We ran DD-RSH-CAM on BaSrCa4P2Sb2 (space group I4mm) and found that its calculated smallest direct gap is 2.422 eV.
When Al5GaPAs2Sb3 (space group Cm, monoclinic) is calculated with SG4, the calculated smallest direct gap is 0.628 eV.
Measurements on CdTe (P63mc) find a band gap of 1.47 eV (film, UV-Vis absorption). We ran GGA-PBEsol on hexagonal cadmium(II) telluride and found that its calculated smallest direct gap is 0.684 eV.
We ran GGA-PBEsol on LuSF (space group R-3m, rhombohedral) and found that its calculated smallest direct gap is 3.010 eV.
We ran HSE06 on Sn5STe4 (space group Imm2) (-1.5% biaxial strain in the (100) plane) and found that its calculated smallest direct gap is 0.255 eV.
We ran HSE06@PBE on KO3Br (space group P2_1/m, monoclinic) and found that its calculated smallest direct gap is 5.742 eV.
We ran mBJ on As4Te5 (space group P2_1/m, monoclinic) and found that its calculated smallest direct gap is 1.269 eV.
When monochlorogermane (space group Cmc2_1, orthorhombic) (+1% (001) biaxial strain) is calculated with rVV10, the calculated smallest direct gap is 4.351 eV.